DFT results

[DFT-HSE06] CaTiTeO6 (P312): theoretical band gap E_g = 4.39 eV
[r²SCANh] rhombohedral PtSi64 (R-3m, rhombohedral): theoretical band gap E_g = 0.91 eV
[DFT-r2SCAN] Ta2NbPd3 (Pmma): theoretical band gap E_g = 0.00 eV
[DFT-HSE06] Sr3AsN (Pm-3m): theoretical band gap E_g = 1.22 eV
[r²SCAN+U] triclinic Cu15Mg8GeO32 (P1, triclinic): theoretical band gap E_g = 0.10 eV
[DFT-HSE06] monoclinic Na3GeSe3 (P21/c, monoclinic): theoretical band gap E_g = 2.90 eV
[DFT-HSE06] triclinic Bi6FeNb3O18 (P1, triclinic): theoretical band gap E_g = 3.64 eV
[DD-RSH-CAM with spin-orbit coupling] monoclinic Sr2SiS4 (P21, monoclinic): theoretical band gap E_g = 4.79 eV; vs expt.: Sr2SiS4 (monoclinic P21/m): band gap 4.35 eV (powder, diffuse reflectance)
[DFT-HSE06] triclinic CdIn3AsTe4 (P1, triclinic): theoretical band gap E_g = 1.35 eV
[DD-r²SCANH with spin-orbit coupling] orthorhombic copper(I) dicyanamide (Cmcm, orthorhombic): theoretical band gap E_g = 4.13 eV
[DD-RSH-CAM] layered perovskite Ca3Ti2O7: theoretical band gap E_g = 5.29 eV; vs expt.: band gap 3.94 eV (single crystal, 300 K, optical absorption)
[DFT-HSE06] rhombohedral Mg2Ge3O8 (R-3m, rhombohedral): theoretical band gap E_g = 4.23 eV
[DFT-r2SCAN] orthorhombic GdTiO3: theoretical band gap E_g = 0.08 eV
[DFT-r2SCAN] orthorhombic Ba2ThO4 (Pbca, orthorhombic): theoretical band gap E_g = 3.90 eV
[r²SCANh] triclinic La17Bi6ScO36 (P1, triclinic): theoretical band gap E_g = 3.80 eV
[DFT-HSE06] tetragonal Zn2SnS4 (I-4, tetragonal): theoretical band gap E_g = 2.63 eV
[DFT-HSE06] orthorhombic Si2BP (I212121, orthorhombic): theoretical band gap E_g = 0.70 eV
[DFT-HSE06] orthorhombic Sc2SeS2 (Immm, orthorhombic): theoretical band gap E_g = 2.06 eV
[DFT-HSE06] AuAl31O48 (R3): theoretical band gap E_g = 2.54 eV
[rev-vdW-DF2] trigonal Ge3TeSe2 (P-3m1, trigonal): theoretical band gap E_g = 0.17 eV
[DFT-HSE06] monoclinic Ba4Mo3O10 (P21, monoclinic): theoretical band gap E_g = 1.26 eV
[DFT-r2SCAN] hexagonal Mg15Cd (P-6m2, hexagonal): theoretical band gap E_g = 0.00 eV
[DFT-r2SCAN] cubic AlSi31C32 (P-43m, cubic), spin-restricted: theoretical band gap E_g = 0.00 eV
[DFT-HSE06] trigonal NiGa2Te4 (P-3m1, trigonal): theoretical band gap E_g = 0.90 eV
[DFT-HSE06] triclinic CrCd12As23 (P1, triclinic): theoretical band gap E_g = 0.00 eV
[DFT-HSE06] La2CuInW4O16 (P1): theoretical band gap E_g = 2.71 eV
[r²SCAN0] orthorhombic lanthanum gallate (Pnma, orthorhombic): theoretical band gap E_g = 6.84 eV; vs expt.: band gap 4.4 eV (orthorhombic perovskite)
[GW (G0W0 from r²SCAN)] tetragonal C12A7 (I-4, tetragonal), start: r²SCAN: theoretical band gap E_g = 4.02 eV; vs expt.: Ca12Al14O33 (I-43d): optical gap 5.0 eV (approximate value, undoped insulating)
[HSEsol] monoclinic Mg2Ni3O8 (C2/m, monoclinic): theoretical band gap E_g = 2.70 eV
[r²SCANh] triclinic Pb24Ti7GeO40 (P1, triclinic): theoretical band gap E_g = 3.61 eV
[DFT-HSE06] tetragonal Cu4ZrTe4 (I-42m, tetragonal): theoretical band gap E_g = 1.94 eV
[r²SCANh] monoclinic Bi2ZrO5 (P21/c, monoclinic), spin-restricted: theoretical band gap E_g = 2.95 eV